| Formula | Symmetry | System | Method | Result | experimental value |
|---|---|---|---|---|---|
| hexagonal AlBNP | P-6m2 | - | PBE+D3(BJ) | cell length a 3.163 Å; length of lattice vector c 6.493 Å; density 2.443 g/cm³; average nearest-neighbour interatomic distance 1.826 Å | - |
| orthorhombic NiGe2 | Cmce | (001) biaxial strain, ε = +2% | DFT (r2SCAN) | cell length a 11.05 Å; b-axis length 5.850 Å; length of lattice vector c 5.654 Å; density 7.413 g/cm³; average nearest-neighbour interatomic distance 2.496 Å; minimum first-shell coordination distance d_min of Ge 2.493 Å | NiGe2 (Cmce): a = 10.83, b = 5.763, c = 5.762 Å (on the paper's own axes) |
| monoclinic ordered Ta0.5Nb0.5N | C2 | (010) biaxial strain, ε = +1% | DFT (PBE) | cell length a 10.89 Å; b-axis length 5.201 Å; length of lattice vector c 5.894 Å; density 10.71 g/cm³; average nearest-neighbour interatomic distance 2.094 Å; minimum first-shell coordination distance d_min of Ta 2.041 Å | - |
| rhombohedral BiNaSe2 | R-3m | - | DFT (PBE) | cell length a 4.229 Å; length of lattice vector c 21.37 Å; density 5.868 g/cm³; average nearest-neighbour interatomic distance 2.999 Å | BiNaSe2 (NaCl type, disordered cations, Fm-3m): density 6.4 g/cm³ (powder, pycnometer) |
| tetragonal MnSr2O4 | I4/mmm | at a pressure of 6 GPa | DFT (PBE) | cell length a 3.781 Å; length of lattice vector c 12.37 Å; density 5.525 g/cm³; average nearest-neighbour interatomic distance 2.066 Å; avg. NN distance at the Mn site (6 neighbors) 1.906 Å | MnSr2O4 (I4/mmm) at ambient pressure: a = 3.787, c = 12.496 Å (diffraction) |
| orthorhombic Nb3HfSi4 | Pmmn | - | DFT (PBEsol) | cell length a 3.591 Å; b-axis length 7.520 Å; length of lattice vector c 9.438 Å; density 7.421 g/cm³; average nearest-neighbour interatomic distance 2.597 Å | - |
| tetragonal AgScRb2Cl6 | P4/mmm | - | DFT (PBEsol) | cell length a 7.356 Å; length of lattice vector c 5.024 Å; density 3.277 g/cm³; average nearest-neighbour interatomic distance 2.696 Å; minimum first-shell coordination distance d_min of Rb 3.620 Å; maximum first-shell bond length around rubidium 3.678 Å | - |
| triclinic RuLaBa2O6 | P-1 | -1% strain applied along the [100] axis | DFT (PBEsol) | cell length a 5.902 Å; b-axis length 5.961 Å; length of lattice vector c 5.997 Å; density 6.642 g/cm³; average nearest-neighbour interatomic distance 2.145 Å; minimum first-shell coordination distance d_min of Ru 1.951 Å | - |